At the DFT-LDA level, quaternary Heusler SnNiCoMn (F-43m) shows a net spin moment of 1.16 Bohr magnetons per atom. As measured, it has a saturation moment per atom of 1.2 μB (5 K, magnetisation isotherm to 50 kOe).
According to HSE06 hybrid DFT, rhombohedral BiSr₂SbO₆ (R-3) has a theoretical E_gap of 3.37 eV.
According to HSE06 hybrid DFT, orthorhombic InZn₃Zr₂ (Pmm2) has an E_form of -0.33 eV per atom.
According to r2SCAN meta-GGA, tetragonal CuKCs₄O₂Te (P4/mmm) has a V/N of 36.0 Å³/atom.
According to HISS, Zr5Zn (P-62m) (+1.5% shear strain between [1-100] and [11-20]) has a theoretical E_gap of 0.00 eV.
According to SevenNet-0 (machine-learned potential), cubic lithium antimonide (Fm-3m) (applied [110]–[001] shear of +1.2%) has a total energy per atom referenced to zero strain of 0.225 meV per atom and a τ_shear of 0.344 GPa.
At the PET-OMAD-S (machine-learned potential) level, orthorhombic CuNiRhZr (Pmmm) (+1.5% strain applied along the [001] axis) shows a lowest optical phonon frequency at Γ (imaginary shown as negative) of 144.9 cm⁻¹.
At the r2SCAN meta-GGA level, orthorhombic Ir₃Cu (Cmmm) shows an E_form of 0.14 eV per atom.
At the vdW-DF3-opt1 level, cubic ZnRu₂W (Fm-3m) (under 5 GPa pressure) shows a lowest optical phonon frequency at Γ (imaginary shown as negative) of 143.0 cm⁻¹.
According to HSE12s, hexagonal Zn₃Si (P6₃/mmc) (keeping the Cu₃Si lattice) has a DOS near E_F (about ±0.2 eV) of 0.276 states/eV per atom.
According to HISS, trigonal MoW₃NbC₅ (P3m1) has a theoretical E_gap of 0.00 eV.
At the r2SCAN meta-GGA level, monoclinic ordered YSi₀.₇₅Ge₁.₂₅ (C2) shows a crystal density of 5.351 g/cc, an avg. NN distance r_NN of 2.641 Å, a unit cell dimension a of 5.586 Å, a unit cell dimension b of 15.97 Å, a unit cell dimension c of 5.589 Å and a cell angle beta (conventional cell) of 90.11 deg.
According to GGA-PBEsol, monoclinic Ba₂N₂Cl (C2/c) has an E_form of -1.35 eV per atom.
According to DFT-LDA, orthorhombic AgLiO₂ (Pmna) has an E_form of -1.05 eV per atom.
At the GGA-PBEsol level, tetragonal ZnTiMg (P4/nmm) shows a ρλ figure of merit for basal-plane transport of 11.72 10⁻¹⁶ Ω m², a c-axis resistivity–mean free path product of 27.41 10⁻¹⁶ Ω m², a ν_H of 0.237, a polycrystalline P-wave velocity of 5.395 km s⁻¹, a polycrystalline transverse sound velocity of 3.166 km s⁻¹ and a Debye temperature derived from elastic moduli of 404.5 K.
At the GGA-PBEsol level, AuInSn (P42/mmc) shows a K_0 of 74 GPa.
According to PET-MAD-S 1.6 (machine-learned potential), Cu2ZnI4 (I-42m) has a K_0 of 24 GPa.
At the GGA-PBEsol level, orthorhombic ordered Sc₀.₂₅Al₀.₇₅N (Amm2) (under 20 GPa pressure) shows a theoretical E_g^dir of 3.246 eV.
According to r2SCAN+D3(BJ), trigonal TeSbBr (P3m1) has a V/N of 33.2 Å³/atom.
At the MS-PBEl level, tetragonal SnCs₂Cl₄Br₂ (I4/mmm) (remark: doubtful) shows a hole effective mass m_h* harmonically averaged over directions of 2.271 m₀.
According to PET-OMAD-S (machine-learned potential), orthorhombic InPd₃ (Pmm2) has a V/N of 15.7 Å³/atom.
According to HISS, hexagonal LiCeGe (P6₃/mmc) (remark: doubtful: the run may have ended in a false, metastable or unconverged electronic or spin state) has a V/N of 21.5 Å³/atom.
At the r2SCAN meta-GGA level, cubic TlLiCs₂Cl₆ (Fm-3m) ((001) biaxial strain, ε = +0.5%) (remark: without LO-TO splitting) shows a highest phonon wavenumber at q = 0 (without LO–TO splitting) of 262 cm⁻¹.
According to r2SCAN meta-GGA, Rb2In2PbSn (P4mm) has a lowest optical phonon frequency at Γ (imaginary shown as negative) of 25.95 cm⁻¹.